Calculated properties

With r2SCAN meta-GGA, we obtain for rock-salt titanium(IV) carbide (+2% axial strain along [111] at fixed cross-section) an average nearest-neighbor distance of 2.178 Å, a minimum first-shell coordination distance d_min of C of 2.178 Å and a longest C–neighbour distance in the first coordination sphere of 2.178 Å.
Calculations on SrAu2GaSn (space group I-4m2) with r2SCAN+SOC yield an enthalpy of formation of -0.6 eV atom⁻¹.
Calculations on Cs2ZnTiTe4 (space group I-42m) with PET-OMat-S (machine-learned potential) (remark: without LO-TO splitting) yield a top zone-centre optical mode of 257 cm-1.
Calculations on CuCNSe (space group P63mc) (on the lattice of CuCNS) with r2SCAN+D3(BJ) (remark: without LO-TO splitting) yield a top zone-centre optical mode of 2265 cm-1.
With vdW-DF2, we obtain for ScAl3N4 (space group Pm) (+2% biaxial strain in the (100) plane) a calculated band-gap energy of 3.3 eV.
With HSE06 hybrid DFT, we obtain for CsRbCaCl4 (space group I4mm) (+1.2% equibiaxial strain in (001)) a calculated Eg (direct) of 6.373 eV.
With DFT-LDA, we obtain for GeSc4STe6 (space group P-3m1) (remark: doubtful: the gap is so narrow that the bands may be crossed or inverted) a calculated Eg (direct) of 0.605 eV.
Calculations on Ta3Mo2WB6 (space group C2) with DFT (PBEsol) yield a polycrystalline longitudinal elastic wave velocity vl of 6.842 km s⁻¹, an isotropic aggregate VS of 4.044 km s⁻¹ and an elastic Debye temperature θD of 606.6 K.
Calculations on InAl3Sb4 (space group I-42m) (+2% biaxial strain in the (100) plane) with DFT (PBEsol) yield a V/N of 31 Å^3/atom.
With r2SCAN meta-GGA, we obtain for magnesium telluride (space group R3m) (pressurized to 0.5 GPa) (remark: without LO-TO splitting) a top zone-centre optical mode of 276 cm-1.
Calculations on K2CdSnS4 (space group I-42m) (+0.5% equibiaxial strain in (110)) with BLYP yield a calculated Eg (direct) of 2.241 eV.
With AM05, we obtain for yttrium orthoniobate (space group F-43m) a calculated Eg (direct) of 4.692 eV. As measured, YNbO4 (monoclinic fergusonite, C2/c) has a band gap of 4.56 eV (powder, 300 K, diffuse reflectance).